## SbN2H6F5 in Pnma
r²SCAN+rVV10 results
cell volume per atom: 8.8 Å3/atom
experiment: volume 9.15 Å³/atom (293 K, diffraction)

## ScMnNiSi2 in I-4m2
DFT-r2SCAN results
cell volume per atom: 14.6 Å3/atom

## MgZnNi4O8 in C2/m, monoclinic
r²SCAN+U results
cell volume per atom: 10.1 Å3/atom

## CeZrSe4 in C2/m, monoclinic
r²SCAN+rVV10 results
cell volume per atom: 28.6 Å3/atom

## Sr2Zn5Sn in Cmcm, orthorhombic
DFT-r2SCAN results
cell volume per atom: 22.4 Å3/atom

## K2Bi2SnS6 in C2/m, monoclinic
r²SCAN+rVV10 results
cell volume per atom: 27.7 Å3/atom

## BaCuFeCmO5 in P4mm
r²SCAN+U results
cell volume per atom: 13.3 Å3/atom

## La3SnSi in Cmmm
DFT-r2SCAN results
cell volume per atom: 31.2 Å3/atom

## C10H16BrCuN4Se2 in C2/c, monoclinic
r²SCAN+rVV10 results
cell volume per atom: 10.8 Å3/atom

## KRu(PO4)2 in P-1, triclinic
DFT-r2SCAN results
cell volume per atom: 13.9 Å3/atom

## Na3NdAc2Te6 in C2/m, monoclinic
r²SCAN+rVV10 results
cell volume per atom: 35.2 Å3/atom

## MnRu in Pm-3m
DFT-r2SCAN results
cell volume per atom: 13.4 Å3/atom

## Bi12FeO20 in I222
r²SCAN+U results
cell volume per atom: 16.1 Å3/atom

## Sr3CoMn2O9 in C2/m
r²SCAN+U results
cell volume per atom: 11.3 Å3/atom

## Sr2ZrVO6 in P-1, triclinic
r²SCAN+U results
cell volume per atom: 12.7 Å3/atom

## CrUS3 in Pnma, orthorhombic
DFT-r2SCAN results
cell volume per atom: 19.8 Å3/atom
experiment: volume 19.32 Å³/atom (diffraction)

## Mg3OsO6 in R-3, rhombohedral
DFT-r2SCAN results
cell volume per atom: 10.8 Å3/atom

## TaCuZnGa in Pmmm, orthorhombic
DFT-r2SCAN results
cell volume per atom: 14.4 Å3/atom

## SrMg5Sb4 in P-3m1, trigonal
r²SCAN+rVV10 results
cell volume per atom: 27.9 Å3/atom

## Y8Sn5Bi in I-4, tetragonal
DFT-r2SCAN results
cell volume per atom: 28.8 Å3/atom

## NaTlCeCl6 in P-31c
r²SCAN+rVV10 results
cell volume per atom: 31.0 Å3/atom

## K2Er2NpSe6 in C2/m, monoclinic
r²SCAN+rVV10 results
cell volume per atom: 30.5 Å3/atom

## Ba4SbAs2 in I-42d
r²SCAN+rVV10 results
cell volume per atom: 36.8 Å3/atom

## NaBaBS3 in C2/m, monoclinic
DFT-r2SCAN results
cell volume per atom: 23.1 Å3/atom